DFT results

Ba3V2O8 (R-3m); GW (G₀W₀@r²SCAN); calculated widest gap near the Fermi level: 6.250 eV; calculated gap between filled and empty levels: 6.250 eV [experiment: band gap = 3.57 eV (powder, UV-vis diffuse reflectance)]
triclinic Zn2GeSi2O8 (No. 2), neutral oxygen vacancy (V_O) (site 2 of 4), 26-atom cell, μ_i = μ_i(pure element); WC (remark: doubtful: it includes the strain energy of another functional's geometry); formation energy: 4.48 eV
hexagonal Zr6FeAl2 (No. 189), neutral iron on the aluminum site (Fe_Al), calculated in a cell of 27 atoms; revTPSS; density of states within about 0.4 eV of the Fermi level: 1.132 states/eV per atom
orthorhombic MnFe2Ni3(110) surface (No. 38), 3.7-Å-thick slab; HSE06 (remark: doubtful: it includes the strain energy of another functional's geometry); surface energy: 1.81 J/m2
rhombohedral lanthanum aluminate (No. 167), tungsten substitutional on lanthanum (W_La), 1-in-8 replacement; optB86b-vdW; net spin moment of the cell: 3.002 μB; largest spin moment on one atom: 2.176 μB
Nb2GaC MAX phase (P63/mmc), N substituting for C, 1 in 8; r²SCAN; lattice constant a: 3.135 Å; lattice constant c: 13.54 Å; mean distance from the doped site to its 6 nearest neighbours: 2.178 Å; change in volume per atom: -0.259 %
orthorhombic Hf3PdNiSi3 (No. 38); PBEsol; density of states within about 0.4 eV of the Fermi level: 0.430 states/eV per atom
Zr4GaC2P (P-6m2), Hf substituting for Zr (site 2 of 2), 6.25% Hf; LDA; density of states within about 0.4 eV of the Fermi level: 0.429 states/eV per atom